Computed values

[BLYP+D3] B1 MgS, (001) plane strained biaxially by -1.5%: volume = 17.9 Å³ per atom; vs experiment: unstrained MgS (Fm-3m): volume = 17.61 Å³/atom (diffraction)
[GFN1-xTB (tight binding)] SnSi4C2Ge3 (space group Cm), +2% (001) biaxial strain, out-of-plane dimension fixed: density of states within about 0.2 eV of the Fermi level = 0.041 states/eV per atom, energy relative to the unstrained cell = 10.17 meV/atom, mean in-plane stress, positive in tension = 4.309 GPa
[PBEsol] NbFeCo3Cu3 (space group P-4m2): density of states within about 0.2 eV of the Fermi level = 0.601 states/eV per atom, spin polarisation near the Fermi level = -64.09 %, largest spin moment on one atom = 2.819 μB
[PBE] L10 FePd, FM spin arrangement: magnetic moment = 1.62 μB per atom; vs experiment: Fe0.5Pd0.5 (alloy, Fm-3m): saturation moment per atom = 1.604 μB
[PBE] NbW2Mo (space group C2/m), C2/m order with 44% unlike pairs (remark: doubtful: it includes the strain energy of another functional's geometry): formation energy = -0.05 eV per atom
[PBEsol] Sc5YN6 (space group C2/m): formation energy = -2.00 eV per atom
[optB88-vdW] CoCO3 (space group R-3c): calculated band gap = 0.25 eV
[vdW-DF-C09] NaCl-type SnAs: formation energy = -0.13 eV per atom
[rev-vdW-DF2] K2CdF2Br2 (space group P4/mmm): electron effective mass = 0.41 electron masses
[PBEsol] W2Mn3Si (space group P63/mmc), FM spin arrangement: lattice constant a = 4.734 Å, lattice constant c = 7.648 Å, density = 12.54 g/cm³, mean distance to the nearest neighbour = 2.456 Å
[PBEsol] BaCaTi2O6 (space group P4/mmm), +1.5% biaxial strain in the (001) plane, other dimensions held: calculated band gap = 1.71 eV
[GW (G0W0 from PBEsol)] HfZrN2F2 (space group P-4m2): calculated smallest direct gap = 5.029 eV
[LDA] Al3PAsSb (space group P3m1): shear modulus (Hill average) = 37.50 GPa, Young's modulus (Hill average) = 95.52 GPa, elastic constant C11 = 126.4 GPa, elastic constant C12 = 44.10 GPa, elastic constant C13 = 38.13 GPa
[PBEsol] InAgO (space group Cmme): density = 7.400 g/cm³, mean distance to the nearest neighbour = 2.154 Å, lattice constant a = 6.899 Å, mean distance from the Ag site to its 2 nearest neighbours = 2.107 Å
[WC] D019 Ti3Ga (space group P63/mmc), uniaxial strain ∥ [11-20]: -1.5%: calculated band gap = 0.00 eV
[PBEsol] TlAlSb2 (space group P-4m2), [100]–[001] shear strain: +1.5%: mean distance to the nearest neighbour = 2.729 Å, shortest distance from Tl to its first shell of neighbours = 2.848 Å, longest distance from Tl to its first shell of neighbours = 2.861 Å
[PBEsol] K4Cd2CS2 (space group P4/mmm): calculated band gap = 0.00 eV
[PBEsol] RbYOTe (space group Pmm2), (001) plane strained biaxially by -1.5%: lattice constant a = 3.822 Å, lattice constant b = 5.254 Å, lattice constant c = 6.441 Å, density = 4.083 g/cm³, mean distance to the nearest neighbour = 2.524 Å, shortest distance from Y to its first shell of neighbours = 2.131 Å
[MACE-MPA-0 (machine-learned potential)] Sn2Si3 (space group Imm2), +1% (100) biaxial strain, out-of-plane dimension fixed: energy relative to the unstrained cell = 2.466 meV/atom, mean in-plane stress, positive in tension = 1.488 GPa
[PBEsol] LiHfZr2 (space group Pmm2), external pressure of 6 GPa: density of states within about 0.2 eV of the Fermi level = 1.127 states/eV per atom, mean Fermi velocity = 2.675 10⁵ m/s
[LDA] CaCo2O4 (space group Cmcm): volume = 9.0 Å³ per atom
[GW (G0W0 from LDA)] antifluorite K2Te, external pressure of 4 GPa: calculated smallest direct gap = 4.143 eV
[PBEsol] PdCo7 (space group Fmmm): volume = 11.1 Å³ per atom
[LAK] Ta3NbCo8 (space group R3m), no spin: density of states within about 0.4 eV of the Fermi level = 1.257 states/eV per atom